Simulation summary

Formula	Symmetry	measured	Theory	Bulk modulus [GPa]
Sr12CaAu7	R-3	-	r2SCAN meta-GGA	21
Cu3Sn	Cmcm	bulk modulus = 113.8 GPa (by the pulse-echo method)	r2SCAN meta-GGA	125
Rb2Ti2O5 (rubidium dititanate)	C2/m	-	r2SCAN+U	66
TaFeSi2	Pbam	-	r2SCAN meta-GGA	198
Sc2MoO6	P321	-	r2SCAN+rVV10	170
Mn3Fe9Co	P1	-	r2SCAN meta-GGA	131
cryolite-type sodium hexafluoronickelate(III)	-	-	r2SCAN meta-GGA	55
CaSb4Te7	P-3m1	-	r2SCAN+rVV10	32
monoclinic Gd2MoO6	-	-	r2SCAN+U+rVV10	126
Hf15Ti16FeAl16	P-3m1	-	r2SCAN meta-GGA	114
Pd3Se4	Fd-3m	-	r2SCAN+rVV10	102
TlBSe3	Cc	-	r2SCAN+rVV10	27